DFT results

Formula & Space group & System & Functional & Result & experiment \\
\hline
cubic PrYAl4 & F-43m & Ge(Al), 25% Ge doping & PBE & lattice parameter along the a axis 7.919 Å; mean distance between the dopant and its 6 nearest neighbours 2.817 Å; volume change per atom -1.057 % & - \\
diamond cubic Si & Fd-3m & Sb substituting for Si, 1 in 32 & PBEsol & lattice parameter along the a axis 5.465 Å; mean distance between the dopant and its 4 nearest neighbours 2.566 Å; volume change per atom 1.352 % & - \\
Ga2Al3Sb4As & R3m & - & PBE & lattice parameter along the a axis 4.335 Å; cell length c 53.02 Å & - \\
tetragonal PbSn4 & I-4m2 & - & PBEsol & lattice parameter along the a axis 4.682 Å; cell length c 33.08 Å; D_calc 6.248 g cm⁻³; mean nearest-neighbour (NN) spacing 2.856 Å; min. internuclear distance 2.844 Å & - \\
orthorhombic W2MoGe2Si4 & Imm2 & Bi(Si) (next to 4 Ge, 1 Mo, 1 Si and 4 W), 1 out of 12 & r2SCAN & lattice parameter along the a axis 3.291 Å; b 9.858 Å; cell length c 8.040 Å; mean distance between the dopant and its 10 nearest neighbours 2.767 Å; volume change per atom 3.958 % & - \\
rock salt scandium nitride & Fm-3m & - & PBEsol & lattice parameter along the a axis 4.465 Å; D_calc 4.399 g cm⁻³; mean nearest-neighbour (NN) spacing 2.233 Å; mean nearest-neighbour (NN) distance of scandium for a coordination number of 6 2.233 Å & a = 4.502 Å (rocksalt), density = 4.21 g/cm³ (cubic, theoretical (fully dense) density) \\
rhombohedral BiRuO3 & R3c & - & PBEsol & lattice parameter along the a axis 5.735 Å; cell length c 12.41 Å; D_calc 10.09 g cm⁻³; mean nearest-neighbour (NN) spacing 2.098 Å; mean nearest-neighbour (NN) distance of ruthenium for a coordination number of 6 2.043 Å & - \\
SrHfO2F2 & R3m & - & PBE & lattice parameter along the a axis 3.791 Å; cell length c 19.59 Å; D_calc 6.868 g cm⁻³; mean nearest-neighbour (NN) spacing 2.189 Å; mean nearest-neighbour (NN) distance of strontium for a coordination number of 8 2.541 Å & - \\
cubic perovskite YAlO3 & Pm-3m & - & PBE & lattice parameter along the a axis 3.713 Å; D_calc 5.317 g cm⁻³; mean nearest-neighbour (NN) spacing 2.010 Å; mean nearest-neighbour (NN) distance of yttrium for a coordination number of 12 2.625 Å & YAlO3 (orthorhombic, Pnma): density = 5.35 g/cm³ (single crystal, undoped) \\
tetragonal Ga2Al2PAs3 & P-4m2 & N(P), 1 out of 4 & r2SCAN & lattice parameter along the a axis 3.936 Å; cell length c 11.00 Å; mean distance between the dopant and its 4 nearest neighbours 2.017 Å; volume change per atom -4.054 % & - \\
half-Heusler ScPtSb & F-43m & - & r2SCAN & lattice parameter along the a axis 6.357 Å & a = 6.312 Å (powder) \\
hexagonal ZrMoS4 & P-6m2 & P(S) (next to 3 Mo), 1 out of 16 & r2SCAN+D3(BJ) & lattice parameter along the a axis 3.377 Å; cell length c 12.12 Å; mean distance between the dopant and its 3 nearest neighbours 2.440 Å; volume change per atom -0.399 % & - \\